PBEsol predicts that Al2B2As3Sb [No. 8] has an incompressibility of 64 GPa.
PBE predicts that Zr2CSn MAX phase [P63/mmc] has a formation enthalpy of -0.84 eV atom⁻¹.
LDA gives CdMnCl4 [No. 12] (remark: without LO-TO splitting) a highest Γ-point phonon frequency of 251 cm⁻¹.
r2SCAN gives BaAgBi [No. 194] a lattice parameter a of 4.984 Å and a lattice parameter c of 9.353 Å. When BaAgBi (P63/mmc) is measured, a = 4.942, c = 9.125 Å (293 K, diffraction).